DFT results

PET-MAD-S 1.6 (machine-learned potential) run on AlCl6Fr2K(110) surface [Fm-3m], 15.0 Å thin film finished: surface formation energy = 0.23 J/m2
rSCAN run on LaSeTeTl [R3m] finished: computed bandgap = 1.70 eV
r²SCAN+rVV10 run on Hf2N4NbV [Cm] finished: average DOS within approximately ±0.2 eV of the Fermi level = 0.223 states/eV per atom
DD-RSH-CAM run on Cl4Mn [C2/c], neutral missing Mn atom, calculated in a cell of 30 atoms finished: computed energy gap between occupied and unoccupied states = 0.999 eV, net magnetic moment of the simulation cell (spin only) = 13 Bohr magnetons, largest local magnetic moment (spin contribution) = 3.614 Bohr magnetons
WC run on chalcopyrite MgSiP2 [I-42d], Ir substituting for Mg, 1 in 10 (remark: doubtful: the moment doesn't fit the electron count, so bands are partly filled on this k-mesh) finished: computed largest gap near EF = 0.508 eV, computed energy gap between occupied and unoccupied states = 0.000 eV; vs expt.: undoped MgSiP2 (I-42d): band gap = 2.2 eV
r²SCAN run on CaMgO8Sc4 [R3m], neutral missing O atom (next to 4 Sc), calculated in a cell of 28 atoms finished: average nearest-neighbor outward relaxation at the defect site = 0.057 angstrom, largest displacement of a host atom = 0.130 angstrom
PBEsol run on Hf5Se4 [I4/m], neutral missing Hf atom (12-fold site), Hf-rich environment, 27 atoms per supercell finished: formation enthalpy = 1.58 eV
PET-MAD-S 1.6 (machine-learned potential) run on Ga2AlP2Sb [Imm2] finished: softest optical mode frequency at q = 0 (negative if unstable) = 78.83 cm^-1